Computed values

Formula; Symmetry; System; Method; Remark; Result; experiment
wurtzite boron phosphide; -; -; PBEsol; -; "mean lattice thermal conductivity at 300 K 433.5 W/(m K); lattice thermal conductivity across the c axis at 300 K 461.2 W/(m K); lattice thermal conductivity along the c axis at 300 K 378.0 W/(m K); mean lattice thermal conductivity at 300 K with a single isotope of each element 472.9 W/(m K)"; BP (F-43m): thermal conductivity 350 W/(m K) (300 K), thermal conductivity 490 W/(m K), thermal conductivity 540 W/(m K)
CaHOF; No. 160; -; r²SCAN+D4; -; static dielectric constant 5.1; -
BaIr2P2; I4/mmm; on the lattice of BaIr2As2; r²SCAN; -; "resistivity from phonons at 300 K (in the basal plane) 44.62 μΩ cm; resistivity from phonons at 300 K (along c) 52.24 μΩ cm; electron-phonon coupling constant λ 0.658; electrons' mean free path at 300 K 3.622 nm"; -
Co₃RhRu₂Ta₂; No. 12; -; PET-OMat-S (machine-learned potential); -; volume 13.6 Å³ per atom; -
ordered Fe₃Sn₀.₅Ge₀.₅; No. 123; on the lattice of Fe6AlGe; LDA; -; "density of states within about 0.2 eV of the Fermi level 1.373 states/eV per atom; spin polarisation near the Fermi level -39.81 %; largest spin moment on one atom 1.806 μB"; -
ordered GaP₀.₅Sb₀.₅; No. 160; -2.4% biaxial strain in the (0001) plane; r²SCAN; -; volume 23.5 Å³ per atom; -
AlW₂C; No. 194; -2.25% biaxial strain in the (10-10) plane, other dimensions held; HSE12s; -; "density of states within about 0.2 eV of the Fermi level 0.411 states/eV per atom; energy relative to the unstrained cell 25.18 meV/atom; mean in-plane stress, positive in tension -14.70 GPa"; -
Y4Sn3Ge; Cm; -; HSE06; -; formation energy -0.88 eV per atom; -
Cd3SeC3; P-6m2; -; HISS; -; density of states within about 0.2 eV of the Fermi level 0.201 states/eV per atom; -
AlKS₂; No. 122; -; PBEsol; -; "shear modulus (Hill average) 11.37 GPa; Young's modulus (Hill average) 30.59 GPa; elastic constant C11 82.55 GPa; elastic constant C12 27.61 GPa; elastic constant C13 24.41 GPa"; -
Ag₃Cu₅; No. 38; -; HSE06; -; lowest optical phonon at the zone centre (negative if imaginary) 53.05 cm⁻¹; -
Pd₂LaMg; No. 166; -; r²SCAN+SOC; -; volume 21.8 Å³ per atom; -
Zn₄CdHf; No. 123; -; r²SCAN; -; volume 16.4 Å³ per atom; -
CdCa₂I₂Br₄; No. 12; -; PBEsol+D3(BJ)+SOC; -; computed band gap 2.44 eV; -
orthorhombic Sb2Se3; Pnma; -2% uniaxial strain along [001]; EV93; -; computed smallest direct gap 1.075 eV; unstrained Sb2Se3 (orthorhombic, Pnma): smallest direct gap 1.17 eV (298 K)
Cu₂Cs₂Cl₂IBr; No. 38; +4.5% uniaxial strain along [001], other dimensions held; DD-RSH-CAM; -; computed smallest direct gap 5.196 eV; -
GaPd₃Mg₂; No. 164; -; PBEsol; -; lowest optical phonon at the zone centre (negative if imaginary) 98.90 cm⁻¹; -
Pt₂TaS₃TeSe₂; No. 8; -; r²SCAN+D3(BJ)+SOC; doubtful: it includes the strain energy of another functional's geometry; formation energy -0.60 eV per atom; -
Ga₂CoSe₄; No. 121; +1.5% biaxial strain in the (001) plane, other dimensions held; PET-OMat-S+D3(BJ) (machine-learned potential); -; "highest zone-centre vibration of the computed cell 270.4 cm⁻¹; energy relative to the unstrained cell 3.290 meV/atom; mean in-plane stress, positive in tension 1.453 GPa"; -
SrGe2Br6; C2/m; -; SOGGA; -; mean electron effective mass 0.60 electron masses; -
In₂RhAu; No. 123; on the lattice of IrRhIn2; vdW-DF3-opt1; -; "density of states within about 0.2 eV of the Fermi level 0.397 states/eV per atom; mean Fermi velocity 7.531 10⁵ m/s"; -
Cs2Cd2F4BrCl; I4mm; -; PBEsol; doubtful; hole mass (harmonic mean over directions) 3.116 m_e; -
ZnAsP; No. 5; -; PET-MAD-S 1.6 (machine-learned potential); -; highest zone-centre vibration of the computed cell 372.5 cm⁻¹; -
Ga3BP4; R3m; -; PBEsol; -; volume 17.9 Å³ per atom; -